First-principles data

Al1 As1 In2 N2 (space group Imm2), (100) facet, 5.5-Å-thick slab
functional: SOGGA
calculated Eg: 0.52 eV

Hf1 Si1 Ta1, thin (001)-oriented layer, ≈7-Å-thick layer with the outermost Hf substituted by Ti, indices in the ordered crystal's lattice basis
functional: r²SCAN
average DOS within approximately ±0.2 eV of the Fermi level: 0.682 states/eV per atom

stannite-type Cu2ZnSiTe4, Mo-for-Si substitution, sublattice concentration 1/5
functional: GGA-PBEsol
total spin magnetic moment of the cell: 2 Bohr magnetons
largest atomic spin magnetic moment: 1.352 Bohr magnetons

Ir1 La1 Zn11 (space group P-1), neutral Ir antisite on the Zn site (next to 10 Zn), supercell size: 26 atoms, reference: pure elements
functional: HSE
remark: doubtful: it includes the strain energy of another functional's geometry
defect formation energy: -0.87 eV

Fe5 Ir1 (space group Cmmm), (010) facet, 17.3-Å-thick slab
functional: GGA-PBEsol
average DOS within approximately ±0.2 eV of the Fermi level: 1.157 states/eV per atom
spin polarization ratio near the Fermi energy: -10.47 %
largest atomic spin magnetic moment: 2.986 Bohr magnetons

InAlPSb (space group P3m1), (11-20) surface, 6.4 Å film
functional: r²SCAN
calculated smallest valence-to-conduction band gap at the same k-point: 1.394 eV

Al4 C5 Zr2 (space group R-3m), Ru-for-Zr substitution, sublattice concentration 1/8
functional: GGA-PBEsol
substitutional energy: 4.00 eV

TaRu2RhAl2 (space group P4mm), neutral Ru vacancy (site 4 of 4), 48-atom cell
functional: r²SCAN
average DOS within approximately ±0.4 eV of the Fermi level: 0.493 states/eV per atom

Cl1 F7 H4 Na4 (space group Cm)
functional: DFT-LDA
remark: doubtful
orientationally averaged effective hole mass (harmonic average): 5.532 m_0

Bi1 Br1 Mn1 Se2 (space group Pnma), (001) facet, 12.7-Å-thick slab
functional: r²SCAN
remark: not the ground state
magnetization M: 1.00 Bohr magnetons per atom

Ba1 Si6 (space group Cmcm), Ga-for-Si substitution (site 2 of 3), sublattice concentration 1/36
functional: r²SCAN
cell length a: 4.456 angstrom
unit cell dimension b: 10.46 angstrom
unit-cell parameter c: 12.10 angstrom
avg. dopant–NN distance (4 neighbors): 2.462 angstrom
lattice volume change on a per-atom basis: 0.504 %

Ni1 Pd1, thin (11-20)-oriented layer, thickness ≈ 8 Å, Ru substituted for the outermost Pd
functional: GAM
calculated Eg: 0.00 eV

Al4 Co2 Pt1 (space group C2/m)
functional: TM
average DOS within approximately ±0.4 eV of the Fermi level: 0.433 states/eV per atom

Ru5 Sc4 Zr1 (space group P4/mmm), (101) facet, 12.5-Å-thick slab
functional: r²SCAN+rVV10
E_surf: 2.64 J m-2

As1 N2 S1 Zr4 (space group P-6m2), (11-20) facet, 5.1-Å-thick slab
functional: GGA-PBEsol
average DOS within approximately ±0.2 eV of the Fermi level: 0.404 states/eV per atom

Cd5Zn2STe6 (space group P1), Sb substituting for Te (site 6 of 6), 1 in 12
functional: r²SCAN
cell length a: 4.436 angstrom
unit cell dimension b: 7.705 angstrom
unit-cell parameter c: 13.58 angstrom
avg. dopant–NN distance (4 neighbors): 2.690 angstrom
lattice volume change on a per-atom basis: -0.237 %

V1 W8 (space group I4/mmm), (100) facet, 14.1-Å-thick slab
functional: r²SCAN+rVV10
electron work function: 4.31 eV

CsVS2 (space group C2/c)
functional: r²SCAN
min. internuclear distance: 2.237 angstrom

chalcopyrite copper gallium selenide (space group I-42d)
functional: r²SCAN+D3(BJ)
calculated largest energy gap near the Fermi level: 0.643 eV
calculated highest occupied to lowest unoccupied eigenvalue gap: 0.643 eV
lab value: band gap 1.68 eV (bulk)

lithium peroxide (space group Pnma), (110) facet, 7.9-Å-thick slab
functional: HSE12s
calculated Eg: 4.54 eV
lab value: bulk LiO (P63/mmc): optical gap 3.0 eV (powder, 295 K, UV/Vis diffuse reflectance)

Hf1 Pt1 S3 Se1 (space group Pm), 2D sheet, 1-layer slab
functional: PET-OMAD-S+D3(BJ) (machine-learned potential)
cleavage energy Ecl: 0.71 J m-2

Au1 In3 Ni8 Zn4 (space group Immm)
functional: r²SCAN
mass density: 9.945 g/cm3
mean nearest-neighbour distance: 2.597 angstrom
cell length a: 5.584 angstrom
unit cell dimension b: 6.828 angstrom
unit-cell parameter c: 11.15 angstrom
average distance between Au and its 12 nearest neighbours: 2.664 angstrom

D019 Co3Pt (space group P63/mmc), (0001) surface, 4.1 Å film
functional: r²SCAN+rVV10
electron work function: 5.11 eV

Mo3 Re1 S6 Te2 (space group Pmm2)
functional: rVV10
average DOS within approximately ±0.4 eV of the Fermi level: 0.291 states/eV per atom

Mo4 Ta3 Ti1 (space group P4/mmm), Nb-for-Ta substitution (site 2 of 3), sublattice concentration 1/12
functional: BEEF-vdW
average DOS within approximately ±0.4 eV of the Fermi level: 1.054 states/eV per atom

Bi1 Ca1 Mg2 P1 (space group P3m1), (11-20) facet, 8.9-Å-thick slab
functional: AM05
remark: doubtful: it includes the strain energy of another functional's geometry
E_surf: 0.65 J m-2

AlB2-type chromium diboride, Re-for-Cr substitution, sublattice concentration 1/8
functional: HISS
average DOS within approximately ±0.4 eV of the Fermi level: 0.156 states/eV per atom
spin polarization ratio near the Fermi energy: 21.79 %
total spin magnetic moment of the cell: 17.68 Bohr magnetons
largest atomic spin magnetic moment: 2.787 Bohr magnetons

F5 Li2 Mo1 O1 (space group Cm), neutral missing F atom (site 2 of 3), 27-atom host supercell
functional: N12
remark: doubtful: the moment doesn't fit the electron count, so bands are partly filled on this k-mesh
total spin magnetic moment of the cell: 2.88 Bohr magnetons
largest atomic spin magnetic moment: 1.495 Bohr magnetons

TiTaMn, (110) film, about 11 Å thick, with Fe for the outermost Mn
functional: OFR2
average DOS within approximately ±0.2 eV of the Fermi level: 0.808 states/eV per atom

Ag3 Sb1 Se3 (space group R-3), neutral missing Sb atom, supercell size: 28 atoms, reference: pure elements
functional: mBEEF
remark: doubtful: it includes the strain energy of another functional's geometry
defect formation energy: 1.09 eV

In1 La7 (space group Fm-3m), neutral missing In atom, 32-atom host supercell
functional: HSE
average DOS within approximately ±0.4 eV of the Fermi level: 1.085 states/eV per atom

Co1 Cr5 (space group Cmmm), (100) facet, 5.9-Å-thick slab
functional: MEAM (force field)
E_surf: 1.94 J m-2